[MS1] BaSnHf₂O₆ [Fm3̄m, cubic]: atomic volume = 14.2 Å³ per atom
[rigid-ion Morse (force field)] Ruddlesden-Popper Sr₂TiO₄ [I4/mmm, tetragonal]: atomic volume = 13.8 Å³ per atom [observed: volume = 13.58 Å³/atom (diffraction)]
[DFT (r2SCAN)] SrMnAlIn₂ [P4/mmm, tetragonal] (remark: not the ground state; doubtful): atomic volume = 23.8 Å³ per atom
[DFT (r2SCAN)] Sr3GeS [Pm-3m]: atomic volume = 35.0 Å³ per atom
[DFT-PBEsol] NiAs-type AlP [P63/mmc], -1.5% biaxial strain in the (11-20) plane: atomic volume = 15.6 Å³ per atom
[DFT-PBEsol] Cs₄Ag₂AsSb [Amm2, orthorhombic]: atomic volume = 37.8 Å³ per atom
[hybrid DFT (HSE06)] VCu₇ [Fm3̄m, cubic]: atomic volume = 12.6 Å³ per atom
[hybrid DFT (HSE06)] Sn [R-3m]: atomic volume = 27.0 Å³ per atom [observed: Sn (I41/amd): volume = 27.06 Å³/atom (298 K, diffraction)]
[PET-OMat-S (machine-learned potential)] Ni₃CdAl₂ [P4/mmm, tetragonal]: atomic volume = 13.1 Å³ per atom
[BEEF-vdW] SiBi₄Te₇ [P3̄m1, trigonal], at 4 GPa: atomic volume = 31.5 Å³ per atom
[DFT (r2SCAN)] Ba4CaTe5 [R-3m], -1.5% biaxial strain in the (0001) plane: atomic volume = 40.9 Å³ per atom
[MACE-MPA-0 (machine-learned potential)] Co₅Al₄ [I4/mmm, tetragonal]: atomic volume = 12.1 Å³ per atom
[MACE-MPA-0 (machine-learned potential)] TiCoCu₄ [F4̄3m, cubic]: atomic volume = 12.5 Å³ per atom
[PET-OMat-S (machine-learned potential)] Sc₂InGaN₄ [Amm2, orthorhombic]: atomic volume = 14.3 Å³ per atom
[DFT-PBEsol] BaSr₂FeO₅ [Immm, orthorhombic], treated as non-magnetic: atomic volume = 13.9 Å³ per atom
[r2SCAN+D3(BJ)] RuCu₂O₅ [I4mm, tetragonal]: atomic volume = 16.0 Å³ per atom